Crystal & Symmetry & Case & Theory & Remark & Result & measured \\
\hline
Ti$_2$CoAl$_3$ & P4/mmm & - & r2SCAN meta-GGA & - & E$_f$ -0.47 eV atom⁻¹ & - \\
Lu$_4$S$_5$ & I4/m & - & r2SCAN meta-GGA & - & net magnetization 0.00 μB/atom & - \\
Bi$_2$CdZnO$_6$ & R3 & - & vdW-DF3-opt2 & - & V/N 13.8 Å3/atom & - \\
lithium sodium sulfate & P1 & - & r2SCAN meta-GGA & - & ε$_s$ 6.9 & - \\
SrNiPdAs2 & I4/mmm & - & r2SCAN+rVV10, from the Fermi surface & - & average plasma frequency 3.69 eV & - \\
NaScS$_2$ & Fd$\bar{3}$m & temperature: 300, bands: hse06, carriers: holes, doping: 19 & r2SCAN's bands fitted to HSE06's (with spin-orbit coupling) & - & E$_g$ used (HSE06+SOC) 2.55 eV & - \\
K$_2$ZnPb & Cmcm & - & r2SCAN+rVV10 & - & computed VBM–CBM gap 0.34 eV & - \\
PbTi$_4$Cl$_4$ & P$\bar{3}$m1 & - & r2SCAN, from the optical spectrum & - & ω$_p$,intra 3.40 eV & - \\
merwinite (tricalcium magnesium disilicate) & - & - & a learned potential, at 300 K with vibrations, on a structure that the potential relaxed and DFT didn't & - & volume at room temperature from a machine-learned potential including vibrational effects 11.78 Å3/atom & volume = 11.68 Å³/atom (diffraction) \\
HgTaF$_6$ & C2/m & - & HSE06 hybrid DFT & - & E$_f$ -2.90 eV atom⁻¹ & - \\
RuOsIrBe & P4mm & compare: mixture & BEEF-vdW & - & BEEF-vdW formation energy -0.178 eV atom⁻¹; BEEF-vdW ensemble standard deviation of the formation energy 0.023 eV atom⁻¹; uncertainty in the energy above the competing-phase mixture 12 meV/atom; share of ensemble functionals that energetically favor it over the mixture of competing phases 0.0 % & - \\
chalcostibite-type copper antimony diselenide & - & - & r2SCAN+rVV10 & - & m$_h$* along the heaviest direction 2.30 mₑ; energy separation between the highest and second-highest valence bands at the VBM k-point 0.00 eV; minimum interband spacing to the next-higher band over near-edge electron states 0.00 eV; minimum VB1–VB2 splitting over states near the VBM 0.00 eV; average effective mass of the heavier carrier 1.67 mₑ; contrast in directionality between electrons and holes 1.6 & - \\
Cd2ZnTeO6 & R3 & - & HSE06 hybrid DFT & - & computed VBM–CBM gap 2.65 eV & - \\
tetragonal AgBe2InTe4 & I-4 & - & PET-OMAD, harmonic (on a structure that the potential relaxed and DFT didn't) & - & lowest zone-center optical phonon frequency (MLIP, imaginary shown as negative) 51 cm⁻¹; MLIP highest zone-center phonon frequency without the non-analytical correction 463 cm⁻¹; MLIP-predicted frequency of the softest cell-doubling mode (negative for an unstable mode) 38 cm⁻¹; wavenumber of the largest imaginary mode from a machine-learned force field (written as negative, 0 if absent) 0 cm⁻¹; maximum phonon frequency (machine-learning potential) 470 cm⁻¹; mean phonon frequency ⟨ω⟩ (MLIP) 187 cm⁻¹ & - \\
Sr$_6$Si$_2$NH & P4/m & - & r2SCAN meta-GGA & - & E$_f$ -0.56 eV atom⁻¹ & - \\
SrZnNBr & Cmcm & - & r2SCAN meta-GGA & - & net magnetization 0.00 μB/atom & - \\
GaAlSe$_3$ & Cmc2$_1$ & - & a calculation of effective masses (r2SCAN on HSE06+D3's structure, without spin-orbit coupling) & - & smallest principal effective mass of holes 0.49 mₑ; m$_h$* along the heaviest direction 1.86 mₑ; energy separation between the highest and second-highest valence bands at the VBM k-point 0.26 eV; minimum interband spacing to the next-higher band over near-edge electron states 0.47 eV; minimum VB1–VB2 splitting over states near the VBM 0.19 eV; splitting between the spin-up and spin-down conduction band minima 0.00 eV & - \\
VNiSb & P6$_3$/mmc & - & r2SCAN meta-GGA & - & net magnetization 0.00 μB/atom & - \\
LiNiZnSb & F$\bar{4}$3m & - & r2SCAN meta-GGA & - & E$_f$ -0.23 eV atom⁻¹ & - \\
AgBiO$_2$ & P2$_1$/m & - & r2SCAN meta-GGA & - & computed VBM–CBM gap 1.60 eV & - \\
Ga(NH$_3$)F$_3$ & Aem2 & - & r2SCAN+rVV10 & - & E$_f$ -1.75 eV atom⁻¹ & - \\
K$_2$Pd$_3$O$_4$ & R$\bar{3}$m & - & DFT (PBEsol) & - & net magnetization 0.00 μB/atom & - \\
Ba$_2$AlGeF$_2$ & P6$_3$/mmc & - & r2SCAN+rVV10 & - & E$_f$ -2.32 eV atom⁻¹ & - \\
NaBiS2 & Fd-3m & - & r2SCAN+rVV10, averaged at 300 K & - & average hole effective mass 1.84 mₑ & - \\
Zn(NH$_3$)I & C2/m & - & r2SCAN with spin-orbit coupling & - & VB-edge spin splitting Δ$_v$ from r2SCAN 0.000 meV; α$_R$ (VBM, r2SCAN) 0.00 eV Å; CBM spin splitting (r2SCAN) 0.000 meV; r2SCAN Rashba coefficient α$_R$ at the CBM 0.00 eV Å; valley splitting at the valence band maximum (r2SCAN) 0.000 meV & - \\
sodium bromite & P2$_1$/c & - & HSE06 hybrid DFT & - & computed VBM–CBM gap 3.64 eV & - \\
SiTe & Cmc21 & - & r2SCAN+rVV10 with independent particles and HSE06's gap, where absorption reaches 1 per μm & by direct transitions alone, 0.45 eV above the indirect gap & optical absorption edge taken at α = 1 μm⁻¹ 1.44 eV & - \\
LiTlO2 & R-3m & - & r2SCAN meta-GGA & - & density ρ 8.49 g cm⁻³; crystal binding energy relative to isolated atoms 3.57 eV atom⁻¹ & - \\
LiScPt2 & Fm-3m & wavelength: 633, thickness: 10 & DFT (PBEsol) & - & lowest of the three principal plasma energies 5.86 eV; intermediate principal plasma energy normalized to the largest 1; reflectance (633 nm) 74 %; Q$_{LSP}$ (−ε′/ε″) at 633 nm 1.23; CIE L* 85; CIE a* -2 & - \\
Rh$_3$Pd$_3$Pt$_4$H$_2$ & P$\bar{4}$m2 & - & r2SCAN meta-GGA & - & V/N 12.8 Å3/atom & - \\
Li$_4$WO$_5$ & C2/m & - & r2SCAN+U, harmonic & - & lowest optical phonon frequency at Γ from r2SCAN+U (negative if imaginary) -38 cm⁻¹; highest zone-centre mode frequency from r²SCAN+U, neglecting LO–TO splitting 852 cm⁻¹; lowest phonon frequency at cell-doubling wave vectors (r2SCAN+U, negative if imaginary) -53 cm⁻¹; wavenumber of the largest imaginary mode at the r²SCAN+U level (written as negative, 0 if absent) -53 cm⁻¹; maximum phonon frequency ω$_{max}$ calculated with r²SCAN+U 867 cm⁻¹ & - \\
Li$_2$PdCl$_4$ & C2/m & - & r2SCAN meta-GGA & - & optical dielectric constant 3.49; min. optical phonon freq. (Γ point) -134 cm⁻¹; highest Γ-point phonon frequency including LO–TO splitting 373 cm⁻¹ & - \\